DFT results

Compound; Space group; System; experimental value; Method; Remark; Result
trigonal SnGeSbGaTe5; No. 156; -; -; rVV10; -; volume per atom 31.1 Å³/atom
RuNi3Si8; Cmmm; -; -; DFT (PBE); -; density of states within about 0.4 eV of the Fermi energy 0.252 states/eV per atom
rhombohedral InGa2AlO6; No. 146; R3 configuration, 42% heteroatomic pairs; -; DFT (PBE); -; "length of lattice vector a 5.143 Å; lattice constant c 13.65 Å; theoretical density 6.009 g/cc; mean nearest-neighbour (NN) spacing 1.953 Å"
monoclinic InPS2Te2; No. 5; (001) biaxial strain, ε = -3%; -; GW (G0W0@PBE); -; calculated energy band gap 0.76 eV
trigonal Sn3SSe2; No. 164; -; -; DFT (PBEsol); -; volume per atom 25.3 Å³/atom
rhombohedral Zn6AlSb; No. 166; -; -; PET-OMAD-S (machine-learned potential); -; lowest Γ-point phonon frequency excluding acoustic modes (imaginary reported as negative) -31.47 1/cm
rhombohedral InGa3O6; No. 146; (0001) biaxial strain, ε = +3%; -; GFN1-xTB (tight binding); -; "E_strained − E_unstrained 15.49 meV per atom; mean in-plane stress σ_∥ (positive = tensile) 7.161 GPa"
orthorhombic GeSiO4; No. 65; (100) biaxial strain, ε = -1%; -; HSE06@PBE; -; calculated energy band gap 5.34 eV
orthorhombic Fe2PtCo; No. 65; -; -; EAM (force field); -; incompressibility 171 GPa
tetragonal CdHgS2; No. 123; -; -; DFT (PBE); without LO-TO splitting; highest optical phonon frequency at Γ 237 1/cm
2H-MoTe2; No. 194; (0001) biaxial strain, ε = -2%; unstrained MoTe2 (P63/mmc): highest zone-centre phonon 290 cm⁻¹ (micro-Raman); rev-vdW-DF2; without LO-TO splitting; highest optical phonon frequency at Γ 287 1/cm
trigonal Zn3S2Te; No. 156; (0001) biaxial strain, ε = -1%; -; Stillinger-Weber (force field); -; "E_strained − E_unstrained 3.137 meV per atom; mean in-plane stress σ_∥ (positive = tensile) -2.223 GPa"
trigonal WTaS3Se; No. 156; -; -; DFT (PBE); doubtful: it includes the strain energy of another functional's geometry; formation energy from the elements -0.89 eV atom⁻¹
rhombohedral SbBPAs; No. 160; -; -; DFT-LDA; -; "density of states within about 0.2 eV of the Fermi energy 0.235 states/eV per atom; average Fermi velocity 12.50 10⁵ m/s"
tetragonal KLaHfSnO6; No. 99; (001) biaxial strain, ε = +2.4%; -; MACE-MPA-0 (machine-learned potential); -; volume per atom 14.4 Å³/atom
ZnO; -; -; band gap 3.2 eV (300 K); r2SCAN meta-GGA; -; calculated lowest direct band-gap energy E_dir 1.246 eV